DFT results

crystal  symmetry  case  theory  remark  result  experiment
Ba₆GeO₁₀Si  I4̄2m  -0.5% biaxial strain in the (110) plane  r²SCAN  -  length of lattice vector a 7.306 angstrom; unit-cell parameter c 11.40 angstrom; ρ_calc 5.919 g/cm³; average nearest-neighbor distance 2.135 angstrom; minimum distance from Si to its nearest neighbors 1.645 angstrom; largest Si–ligand distance in the first coordination shell 1.646 angstrom  -
OPb₂S  P4̄m2  -  rev-vdW-DF2  -  length of lattice vector a 4.700 angstrom; unit-cell parameter c 4.115 angstrom; ρ_calc 8.446 g/cm³; average nearest-neighbor distance 2.651 angstrom  -
BaSnO2S  P4/mmm  at 2 GPa  PBEsol  -  length of lattice vector a 4.215 angstrom; unit-cell parameter c 4.924 angstrom; ρ_calc 6.076 g/cm³; average nearest-neighbor distance 2.353 angstrom; minimum distance from Ba to its nearest neighbors 2.980 angstrom; largest Ba–ligand distance in the first coordination shell 3.241 angstrom  -
ordered Sc₀.₆Ga₀.₄N  I4/mmm  +1.2% biaxial strain in the (001) plane  PBE  -  length of lattice vector a 3.179 angstrom; unit-cell parameter c 21.93 angstrom; ρ_calc 5.162 g/cm³; average nearest-neighbor distance 2.161 angstrom; minimum distance from Sc to its nearest neighbors 2.153 angstrom; largest Sc–ligand distance in the first coordination shell 2.288 angstrom  -
L10 manganese aluminum  -  -  PBE  -  length of lattice vector a 2.748 angstrom; unit-cell parameter c 3.500 angstrom; ρ_calc 5.148 g/cm³; average nearest-neighbor distance 2.615 angstrom  a = 2.77, c = 3.54 Å (τ, tetragonally distorted CsCl type); MnAl (τ (L1_0), P4/mmm): density = 5.2 g/cm³
ordered Mg₀.₁₂₅Zn₀.₈₇₅O  C2/m  +0.5% biaxial strain in the (001) plane  PBEsol  -  length of lattice vector a 10.05 angstrom; lattice constant b 3.034 angstrom; unit-cell parameter c 10.40 angstrom; ρ_calc 6.488 g/cm³; average nearest-neighbor distance 2.118 angstrom; minimum distance from Mg to its nearest neighbors 2.110 angstrom  -
Ag₃Fe₄MgO₈  C2/m  -  PBE+U  -  length of lattice vector a 10.83 angstrom; lattice constant b 6.210 angstrom; unit-cell parameter c 6.660 angstrom; β (conventional cell) 124.5 deg  -
In₃NP₂  P3m1  -  r²SCAN  -  length of lattice vector a 3.963 angstrom; unit-cell parameter c 9.783 angstrom; ρ_calc 5.246 g/cm³; average nearest-neighbor distance 2.362 angstrom  -
β-Mn2V2O7  C2/m  +3% biaxial strain in the (100) plane  r²SCAN  doubtful  length of lattice vector a 6.220 angstrom; largest Mn–ligand distance in the first coordination shell 2.194 angstrom; relative change in the (100) interplanar spacing -2.958 %  Mn2V2O7 (C2/m): a = 6.71, b = 8.726, c = 4.97 Å (on the paper's own axes)
CrLu₃O₈Pb  Cmcm  -  PBE+U  -  length of lattice vector a 5.534 angstrom; lattice constant b 17.80 angstrom; unit-cell parameter c 7.235 angstrom  -
Co₃Cu₃FeO₈  R3̄m  -  PBE+U  -  length of lattice vector a 6.545 angstrom; unit-cell parameter c 15.81 angstrom  -
Fe2CoPd  P-6m2  -  PBE  -  length of lattice vector a 2.646 angstrom; unit-cell parameter c 8.374 angstrom; ρ_calc 9.059 g/cm³; average nearest-neighbor distance 2.531 angstrom  -
C₄HfNb₂Ta  Cmmm  at 3 GPa  r²SCAN  -  length of lattice vector a 6.362 angstrom; lattice constant b 9.001 angstrom; unit-cell parameter c 3.177 angstrom; ρ_calc 10.83 g/cm³; average nearest-neighbor distance 2.236 angstrom; minimum distance from Nb to its nearest neighbors 2.248 angstrom  -
BrLaS₄Sc₂  P4/mmm  -  PBEsol  -  length of lattice vector a 4.771 angstrom; unit-cell parameter c 10.04 angstrom; ρ_calc 3.175 g/cm³; average nearest-neighbor distance 2.557 angstrom; minimum distance from Br to its nearest neighbors 2.581 angstrom; largest Br–ligand distance in the first coordination shell 2.581 angstrom  -
alpha-stannous oxide  -  -1.2% biaxial strain in the (001) plane  PBE+D3(BJ)  -  length of lattice vector a 3.792 angstrom; unit-cell parameter c 4.780 angstrom; ρ_calc 6.509 g/cm³; average nearest-neighbor distance 2.232 angstrom; minimum distance from O to its nearest neighbors 2.232 angstrom; largest O–ligand distance in the first coordination shell 2.232 angstrom  unstrained SnO (tP4, P4/nmm): a = 3.81 Å; unstrained SnO (tetragonal, PbO (red) type, P4/nmm): density = 6.4 g/cm³ (X-ray)
WMoTe4  P-6m2  -2.4% biaxial strain in the (0001) plane  rev-vdW-DF2  -  length of lattice vector a 3.450 angstrom; unit-cell parameter c 14.27 angstrom; ρ_calc 8.924 g/cm³; average nearest-neighbor distance 2.721 angstrom; minimum distance from W to its nearest neighbors 2.724 angstrom; largest W–ligand distance in the first coordination shell 2.724 angstrom  -
HfMoO₈TiZr  P2  -  PBEsol  -  length of lattice vector a 5.556 angstrom; lattice constant b 5.561 angstrom; unit-cell parameter c 5.753 angstrom; ρ_calc 5.777 g/cm³; average nearest-neighbor distance 1.986 angstrom; β (conventional cell) 118.9 deg  -
rutile molybdenum dioxide  P4₂/mnm  -  PBE  -  length of lattice vector a 4.668 angstrom; unit-cell parameter c 3.196 angstrom; ρ_calc 6.100 g/cm³; average nearest-neighbor distance 2.012 angstrom; minimum distance from Mo to its nearest neighbors 2.012 angstrom; largest Mo–ligand distance in the first coordination shell 2.053 angstrom  a = 4.847, c = 2.814 Å (diffraction); MoO2 (P21/c): density = 6.4 g/cm³ (283 K)
ordered HgS₀.₅Se₀.₅  P3m1  -  PBEsol  -  length of lattice vector a 4.254 angstrom; unit-cell parameter c 6.963 angstrom; ρ_calc 7.794 g/cm³; average nearest-neighbor distance 2.580 angstrom; minimum distance from S to its nearest neighbors 2.553 angstrom; largest S–ligand distance in the first coordination shell 2.575 angstrom  -
ordered In₀.₅Ga₀.₅As  P3m1  -0.5% biaxial strain in the (0001) plane  PBE  -  length of lattice vector a 4.189 angstrom; unit-cell parameter c 6.969 angstrom; ρ_calc 5.242 g/cm³; average nearest-neighbor distance 2.538 angstrom; minimum distance from As to its nearest neighbors 2.495 angstrom; largest As–ligand distance in the first coordination shell 2.680 angstrom  -
Li4MnCo3O8  R-3m  -  PBE  -  length of lattice vector a 5.721 angstrom; unit-cell parameter c 14.10 angstrom; ρ_calc 4.829 g/cm³; average nearest-neighbor distance 1.986 angstrom; minimum distance from Co to its nearest neighbors 1.945 angstrom; largest Co–ligand distance in the first coordination shell 1.951 angstrom  -
sodium antimonite  P4mm  -1% biaxial strain in the (110) plane  PBEsol  doubtful  length of lattice vector a 3.887 angstrom; unit-cell parameter c 3.874 angstrom; ρ_calc 5.016 g/cm³; relative change in the (110) interplanar spacing 0.242 %  -
ordered Cd₀.₅Zn₀.₅Cl₂  -  two-dimensional crystal  PBE  -  length of lattice vector a 3.734 angstrom; lattice constant b 6.510 angstrom; average nearest-neighbor distance 2.525 angstrom; height difference Δz between the highest and lowest atoms 2.848 angstrom; minimum distance from Cl to its nearest neighbors 2.484 angstrom; largest Cl–ligand distance in the first coordination shell 2.651 angstrom  -
Ag₃Ni₃Sn₂  P4mm  -  PBEsol  -  length of lattice vector a 4.016 angstrom; unit-cell parameter c 7.553 angstrom; ρ_calc 10.05 g/cm³; average nearest-neighbor distance 2.646 angstrom; minimum distance from Sn to its nearest neighbors 2.553 angstrom; largest Sn–ligand distance in the first coordination shell 3.200 angstrom  -
sulphur  P3₂21  -  PBE+D3(BJ)  doubtful  length of lattice vector a 4.327 angstrom  -
Sn2SiGe3  P3m1  -  r²SCAN  -  length of lattice vector a 4.186 angstrom; unit-cell parameter c 20.74 angstrom; ρ_calc 5.100 g/cm³; average nearest-neighbor distance 2.540 angstrom; minimum distance from Sn to its nearest neighbors 2.579 angstrom; largest Sn–ligand distance in the first coordination shell 2.671 angstrom  -
CuGaOTe  P3m1  at 4.5 GPa  PBEsol  -  length of lattice vector a 3.496 angstrom; unit-cell parameter c 6.482 angstrom; ρ_calc 6.701 g/cm³; average nearest-neighbor distance 2.132 angstrom; minimum distance from Te to its nearest neighbors 2.499 angstrom; largest Te–ligand distance in the first coordination shell 2.739 angstrom  -
AsFe₂O₅  C2/c  -  PBE+U  -  length of lattice vector a 7.971 angstrom; lattice constant b 7.936 angstrom; unit-cell parameter c 7.390 angstrom; β (conventional cell) 121.0 deg  -
ordered Ge₀.₃Si₀.₇  Imm2  -  PBEsol  -  length of lattice vector a 3.898 angstrom; lattice constant b 19.47 angstrom; unit-cell parameter c 5.505 angstrom; ρ_calc 3.294 g/cm³; average nearest-neighbor distance 2.370 angstrom  -
InNi₂Sb  Pmn2₁  -  PBEsol  -  length of lattice vector a 3.843 angstrom; lattice constant b 6.098 angstrom; unit-cell parameter c 5.478 angstrom; ρ_calc 9.158 g/cm³; average nearest-neighbor distance 2.560 angstrom; minimum distance from Sb to its nearest neighbors 2.511 angstrom  -
Ag₂CuSn  P2₁/m  +1.2% biaxial strain in the (001) plane  PBE  -  length of lattice vector a 5.026 angstrom; lattice constant b 4.716 angstrom; unit-cell parameter c 6.058 angstrom; ρ_calc 9.205 g/cm³; average nearest-neighbor distance 2.807 angstrom; minimum distance from Sn to its nearest neighbors 2.766 angstrom  -
Ag₂AuInPd  R3m  -  r²SCAN  -  length of lattice vector a 3.028 angstrom; unit-cell parameter c 33.86 angstrom; ρ_calc 11.75 g/cm³; average nearest-neighbor distance 2.815 angstrom; minimum distance from Au to its nearest neighbors 2.890 angstrom; largest Au–ligand distance in the first coordination shell 3.028 angstrom  -